orthorhombic Ba₂ScMn₃O₇ in Pmmm | r2SCAN | largest local spin magnetic moment μ_spin: 4.140 μB
orthorhombic Na₂NiInF₇ in Imma | PBE+U | largest local spin magnetic moment μ_spin: 1.830 μB
trigonal NiAs₂O₆ in P3̄1m, under biaxial strain of +2% in the (0001) plane | LDA+U | largest local spin magnetic moment μ_spin: 1.814 μB; vs observed: unstrained NiAs2O6 (P-31m): ordered moment = 2.11 μB (for Ni)
rhombohedral CdCu₃SnSiO₈ in R3m | r2SCAN | largest local spin magnetic moment μ_spin: 0.678 μB
orthorhombic CeAu₄Si₂ in Cmmm | PBE | largest local spin magnetic moment μ_spin: 0.634 μB
Sb4CoNi3O12 in P-1 | PBE+U | largest local spin magnetic moment μ_spin: 2.680 μB
tetragonal BaEu₂SiO₅ in I4/mcm | PBE+U | largest local spin magnetic moment μ_spin: 6.740 μB
trigonal Ge₂VAsS₅ in P3m1, in the unit cell of Ge₂VSbS₅ | r2SCAN | largest local spin magnetic moment μ_spin: 1.938 μB
orthorhombic BaSr₂MnF₁₀ in Cmcm | PBE+U | largest local spin magnetic moment μ_spin: 3.260 μB
rhombohedral MgCoTi₂O₆ in R3 | RPBE | largest local spin magnetic moment μ_spin: 2.579 μB
CuMnO2 in P-1, at 4.5 GPa | mBJ | largest local spin magnetic moment μ_spin: 3.540 μB; vs observed: CuMnO2 (triclinic, magnetically ordered, P-1) at ambient pressure: ordered moment = 3.05 μB (powder, for Mn, earlier neutron diffraction)
NiO₈I₂, 2D sheet | PBE | largest local spin magnetic moment μ_spin: 1.493 μB